Calculated properties

formula & space group & system & method & remark & result & experiment \\
\hline
C$_{10}$H$_6$B$_2$F$_4$N$_4$ & C2/m & - & LDA & - & calculated bandgap energy 3.72 eV & - \\
NbNaRb$_2$O$_4$ & I$\bar{4}$2m & - & HSE06 & - & calculated E$_g$^dir 4.952 eV & - \\
Ti3Co2Cu2 & I4/mmm & - & PBEsol & doubtful & total magnetic moment per atom 0.10 μB per atom & - \\
CdLiSeH & R$\bar{3}$m & - & PBEsol & - & heat of formation -0.45 eV atom⁻¹ & - \\
ZnNi3S4 & P-43m & - & PET-OMat-S (machine-learned potential) & - & heat of formation -0.24 eV atom⁻¹ & - \\
CdCu$_2$SiSe$_3$Te & Cm & under 0.5 GPa pressure & r2SCAN0 & - & calculated E$_g$^dir 2.279 eV & - \\
CaAg$_2$I$_4$ & C2/m & - & vdW-DF & - & electron effective mass 0.33 m_e & - \\
GaInMo$_2$O$_8$ & Imm2 & +3% shear deformation between [001] and [010] & r2SCAN & - & average nearest-neighbour interatomic distance 1.959 Å; min. Mo–1NN distance 1.865 Å; longest Mo–neighbour distance in the first coordination sphere 2.049 Å & - \\
AlLuB$_2$O$_6$ & R$\bar{3}$ & - & WC & - & electron effective mass 1.37 m_e & - \\
Cd$_2$Pb$_3$S$_3$Te$_2$ & R3m & +3% [1$\bar{1}$00] uniaxial strain & PBEsol & - & calculated E$_g$^dir 0.766 eV & - \\
CdMg$_3$N$_2$O & P4/mmm & - & PBEsol & - & calculated bandgap energy 0.00 eV & - \\
Ge$_5$Se$_4$Te & Immm & - & r2SCAN & - & density 5.811 g/cm^3; average nearest-neighbour interatomic distance 2.818 Å; a-axis lattice constant 4.023 Å; b 5.703 Å; length of lattice vector c 20.09 Å; Ge-site bond length averaged over the 6 nearest neighbours 2.847 Å & - \\
AlIn$_2$SbAs$_2$ & Imm2 & - & PBEsol & - & wavenumber of the lowest-lying optical phonon at the Brillouin zone centre (negative if imaginary) 43.47 cm⁻¹ & - \\
Ag2BiPO6 & C2/m & on the lattice of Ag2VPO6 & PBEsol & - & near-Fermi-level density of states (DOS, window half-width ≈ 0.4 eV) 0.377 states/eV per atom & - \\
ZrTaSn2S8 & P2/m & - & rev-vdW-DF2 & - & heat of formation -0.93 eV atom⁻¹ & - \\
InPtSr & Pnma & - & r2SCAN & - & heat of formation -0.88 eV atom⁻¹ & - \\
Mg$_2$GeSiN$_4$ & I$\bar{4}$2m & - & RPA@r2SCAN & - & heat of formation -0.90 eV atom⁻¹ & - \\
Sc$_2$BaS$_4$O$_{12}$ & P$\bar{1}$ & - & MACE-MPA-0 (machine-learned potential) & without LO-TO splitting & highest optical phonon frequency at Γ 948 cm⁻¹ & - \\
TaRuCoNi & Pmmm & - & r2SCAN & doubtful & heat of formation -0.26 eV atom⁻¹ & - \\
TaSnTiS$_6$ & P3m1 & -1% [11$\bar{2}$0] uniaxial strain & r2SCAN+D3(BJ) & - & near-Fermi-level density of states (DOS, window half-width ≈ 0.2 eV) 0.292 states/eV per atom; strain energy 0.944 meV/atom; axial stress under uniaxial loading (tensile positive) -1.486 GPa & - \\
Cu$_8$W & I4/mmm & lattice fixed to that of WIr$_8$ & HSE06 & - & near-Fermi-level density of states (DOS, window half-width ≈ 0.2 eV) 0.448 states/eV per atom & - \\
HgNa & Pm$\bar{3}$m & - & WC & doubtful: it includes the strain energy of another functional's geometry & E − E(Cmcm) 16.32 meV/atom & - \\
Ti5Tl3 & Cmmm & - & PBEsol & - & density 9.597 g/cm^3; average nearest-neighbour interatomic distance 2.867 Å; a-axis lattice constant 7.751 Å; b 8.869 Å; length of lattice vector c 4.291 Å; Tl-site bond length averaged over the 12 nearest neighbours 2.986 Å & - \\
C$_5$H$_8$BrIN$_2$OS & P$\bar{1}$ & - & HSE06+D3(BJ) & - & volume per atom 12.9 Å³ per atom & volume = 13.41 Å³/atom (294 K, diffraction) \\
Ca2Pd2GaSn3 & Cm & - & LDA & - & near-Fermi-level density of states (DOS, window half-width ≈ 0.2 eV) 0.366 states/eV per atom & - \\
C$_{14}$H$_6$Mn$_2$O$_6$ & P$\bar{1}$ & under 6 GPa pressure & HSE06+D3 & - & longest H–neighbour distance in the first coordination sphere 1.072 Å; volumetric strain -21.69 % & - \\
Sn$_2$Hf & P6$_4$22 & - & r2SCAN & - & heat of formation -0.26 eV atom⁻¹ & - \\
Cl & Cmce & - & rev-vdW-DF2 & - & volume per atom 25.6 Å³ per atom & volume = 29.12 Å³/atom (160 K, diffraction) \\
Ag2Li2TiS4 & I-42m & -1% uniaxial strain along [001] & HSE06 & - & calculated bandgap energy 2.92 eV & - \\
Ba$_3$SiAlSn$_2$ & Imm2 & lattice fixed to that of Ba$_3$GaAlSn$_2$ & r2SCAN & - & average nearest-neighbour interatomic distance 3.050 Å; Si-site bond length averaged over the 3 nearest neighbours 2.666 Å & - \\
NiCuAl & Imma & at 6 GPa & r2SCAN-L & - & near-Fermi-level density of states (DOS, window half-width ≈ 0.2 eV) 0.497 states/eV per atom & - \\
InAuGeSe$_2$S$_2$ & C2 & +1.6% [100] uniaxial strain & HSE06 & - & volume per atom 25.0 Å³ per atom & - \\